{"formula": "rocksalt scandium nitride", "case": "-2% biaxial strain parallel to (001)", "xc": "PBEsol", "volume per atom [Å^3/atom]": 10.9, "measured": "unstrained ScN (Fm-3m): volume 11.46 Å³/atom (diffraction)"}